Simulation summary

Task: estimate the r2SCAN result for hexagonal InVNbC [P63mc, No. 186].
Answer: B_0 160 GPa

Task: estimate the r²SCAN+rVV10 result for monoclinic Zn2P2S6 [C2/m, No. 12].
Answer: B_0 36 GPa

Q: What does r2SCAN give for tetragonal Ni2Lu5Sb [I4/mcm, No. 140]?
A: The B_0 is 75 GPa.

Task: estimate the r²SCAN+U+rVV10 result for In2V2O7 [C2/m].
Answer: B_0 149 GPa

Task: estimate the r2SCAN result for rhombohedral ScCu3Se3 [R-3, No. 148].
Answer: B_0 71 GPa

Q: What does r2SCAN give for trigonal VNiTe2 [P-3m1, No. 164]?
A: The B_0 is 62 GPa.

Q: What does r²SCAN+rVV10 give for rhombohedral GaSiTe [R-3m, No. 166]?
A: The B_0 is 35 GPa.

Q: What does r2SCAN give for trigonal AlFe2Dy [P-3m1, No. 164]?
A: The B_0 is 100 GPa.

Task: estimate the PBEsol result for monoclinic Ga2Y4O [P21/m, No. 11].
Answer: B_0 62 GPa

Task: estimate the r²SCAN+U result for triclinic V3TiSrO10 [P-1, No. 2].
Answer: B_0 98 GPa

Q: What does r2SCAN give for δ-TaN?
A: The B_0 is 354 GPa.
When TaN (phase not stated) is measured, the bulk modulus is 288 GPa.

Q: What does r²SCAN+rVV10 give for monoclinic Sr2MgB2O6 [C2/m, No. 12]?
A: The B_0 is 114 GPa.

Q: What does r2SCAN give for bilayer perovskite Rh2Sr3O7?
A: The B_0 is 146 GPa.

Q: What does r²SCAN+rVV10 give for hexagonal ordered Ga0.5Al0.5Te [P-6m2, No. 187]?
A: The B_0 is 26 GPa.

Task: estimate the r2SCAN result for B20 CoSi [P213, No. 198].
Answer: B_0 247 GPa
In experiments on it, the bulk modulus is 207 GPa.

Q: What does r2SCAN give for monoclinic Mg5BaO6 [C2/m, No. 12]?
A: The B_0 is 127 GPa.